{"compound": "tetragonal MgNaSb", "space_group": "P4/nmm", "method": "DFT (PBEsol)", "PBEsol orientation-averaged coefficient of linear thermal expansion α at room temperature in the full quasiharmonic approximation [10⁻⁶/K]": 29.0, "PBEsol percentage of the other modes' thermal expansion cancelled at room temperature by phonons that stiffen on expansion [%]": 0.0, "adiabatic temperature rise per unit pressure at room temperature (PBEsol) [K/GPa]": 15.4}
{"compound": "tetragonal Al3Ir4Mg", "space_group": "P4/mmm", "method": "DFT (r2SCAN)", "lowest principal value of ρ_e-ph at room temperature from the r2SCAN functional [μΩ-cm]": 1.57}
{"compound": "orthorhombic Al2MgPd", "space_group": "Cmcm", "system": "pair: Al Mg", "method": "PET-MAD scaled to r²SCAN, in a cluster expansion on structures that the potential relaxed and DFT didn't", "remark": "or higher", "complete disordering temperature (MLIP-based cluster expansion, scaled to DFT) [K]": 4000}
{"compound": "delafossite CuLaO2", "method": "DFT (r2SCAN)", "remark": "without LO-TO splitting", "highest-frequency Γ mode without LO–TO splitting [1/cm]": 651, "expt.": "highest zone-centre phonon = 652 cm⁻¹ (3-layer polytype, powder, Raman)"}
{"compound": "tetragonal BaHgSe4Ti", "space_group": "I-4", "method": "DFT (r2SCAN)", "theoretical density [g/cm³]": 5.40, "formation energy with respect to competing phases [meV atom⁻¹]": 75, "cohesive energy per atom [eV/atom]": 3.73}
{"compound": "cubic Ag2AlSc", "space_group": "Fm-3m", "method": "DFT (PBEsol)", "ω_log [meV]": 11.1, "λ_ep⟨(ħω)²⟩ [meV²]": 96}
{"compound": "orthorhombic LiMgO4P", "space_group": "Pna21", "method": "r²SCAN+rVV10", "remark": "without LO-TO splitting", "highest-frequency Γ mode without LO–TO splitting [1/cm]": 1159}
{"compound": "tetragonal Ac2In4PtTl4", "space_group": "P4/mmm", "method": "DFT (r2SCAN)", "calculated electronic band gap [eV]": 0.0}
{"compound": "hexagonal AuRaSi", "space_group": "P-6m2", "method": "DFT (r2SCAN)", "theoretical density [g/cm³]": 8.71, "formation energy with respect to competing phases [meV atom⁻¹]": 53, "cohesive energy per atom [eV/atom]": 3.73, "DOS at the Fermi level [per eV per atom]": 0.75}
{"compound": "orthorhombic O5P2", "space_group": "Fdd2", "method": "hybrid DFT (HSE06)", "calculated electronic band gap [eV]": 7.7, "expt.": "O5P2 (amorphous): optical gap = 8.6 eV (UV absorption edge)"}
{"compound": "orthorhombic BiBr2I", "space_group": "Pnma", "method": "r²SCAN+D3", "V/N [A^3/atom]": 38}
{"compound": "hexagonal C3GaSr", "space_group": "P6/mmm", "method": "DFT (r2SCAN)", "V/N [A^3/atom]": 15}
{"compound": "rhombohedral Br3K", "space_group": "R-3m", "method": "G0W0@r²SCAN (with r²SCAN's spin-orbit coupling added)", "calculated minimum direct band gap (G0W0+SOC) [eV]": 4.38, "calculated energy difference between the lowest direct and fundamental quasiparticle gaps (G₀W₀ including spin–orbit coupling) [eV]": 0.36}
{"compound": "monoclinic Cl6In3Sc", "space_group": "P21/c", "method": "r²SCAN+rVV10", "theoretical density [g/cm³]": 3.60, "formation energy with respect to competing phases [meV atom⁻¹]": 2, "cohesive energy per atom [eV/atom]": 3.61}
{"compound": "BaBi", "space_group": "Cmmm", "method": "r²SCAN+rVV10", "formation enthalpy [eV/atom]": -1.0}
{"compound": "RbSnCl2F", "space_group": "Cmcm", "method": "hybrid DFT (HSE06)", "calculated smallest direct gap [eV]": 4.84}
{"compound": "tetragonal IP5Zn4", "space_group": "I-4", "method": "DFT (r2SCAN)", "V/N [A^3/atom]": 21}
{"compound": "NiAs-type MnSe", "method": "HSE06+D3", "calculated electronic band gap [eV]": 2.0, "expt.": "MnSe (NaCl type, Fm-3m): band gap = 2.5 eV"}
{"compound": "Pt3In2Ga", "space_group": "P6/mmm", "method": "r²SCAN+rVV10", "magnetic moment [μB/atom]": 0.0}
{"compound": "CsSn2F5", "space_group": "Imm2", "method": "hybrid DFT (HSE06)", "calculated electronic band gap [eV]": 4.4}
{"compound": "trigonal AgF6Hg2Ta", "space_group": "P-31m", "method": "r²SCAN, for the best-conducting or the mean polarisation", "photon energy at which the interband ε_2 reaches 1 for the best-conducting or the mean polarization [eV]": 1.08, "lowest plasmon energy for the most conductive or the average polarisation [eV]": 3.49}
{"compound": "tetragonal O2Tl3Y2", "space_group": "P4/mmm", "method": "r²SCAN+rVV10", "V/N [A^3/atom]": 22}
{"compound": "monoclinic NbO6SbTi", "space_group": "Cc", "method": "DFT (r2SCAN)", "calculated Kane energy at the minimum direct band gap [eV]": 0.00}
{"compound": "cubic Ba2O6PtTi", "space_group": "Fm-3m", "method": "hybrid DFT (HSE06)", "calculated electronic band gap [eV]": 2.5}